compound & space group & system & method & remark & result & experiment \\
\hline
hexagonal MoSeTe & P-6m2 & - & r²SCAN & - & conduction-band effective mass 0.70 m_e & - \\
L12 Fe3Pt & - & ε_biax = +2% in the (001) plane, all other strains zero & CHGNet 0.3.0 (machine-learned potential) & without LO-TO splitting & highest optical phonon frequency at Γ 118 1/cm & - \\
rhombohedral LiSbBr4 & R-3m & - & PET-MAD-S 1.6+D3(BJ) (machine-learned potential) & - & lowest zone-centre optic mode frequency (negative when imaginary) -29.81 1/cm & - \\
InGaAlN3 & Imm2 & +2.4% biaxial strain in the (001) plane & PBE & - & conduction-band effective mass 0.13 m_e & - \\
hexagonal GaP & - & - & WC & - & theoretical band gap E_g 1.26 eV & GaP (wurtzite, P63mc): band gap = 2.13 eV (nanostructure, 4 K) \\
Hf5SiN8 & F-43m & - & PBEsol & - & lowest zone-centre optic mode frequency (negative when imaginary) 49.38 1/cm; optical birefringence (extraordinary minus ordinary) 0.000 & - \\
cubic Na2O & Fm-3m & - & LDA & - & theoretical lowest direct band-gap energy E_dir 2.174 eV & - \\
tetragonal Pb2GaNbO6 & P4/mmm & - & PBE & - & E_f -1.85 eV per atom & - \\
CrFeP2O8 & P21/m & - & r²SCAN & - & max. atomic spin moment m_s 4.160 Bohr magnetons & - \\
trigonal HfSSe & P3m1 & +1.5% shear deformation between [1-100] and [11-20] & PET-MAD-S 1.6+D3(BJ) (machine-learned potential) & - & lowest zone-centre optic mode frequency (negative when imaginary) 121.4 1/cm & - \\
orthorhombic InGa2N3 & C222 & - & PET-OMat-S (machine-learned potential) & - & energy relative to the ordered I-4m2 structure 1.829 meV/atom & - \\
CuNi3 & Pm-3m & at 8 GPa & PBEsol & - & volume 10.2 Å3/atom & - \\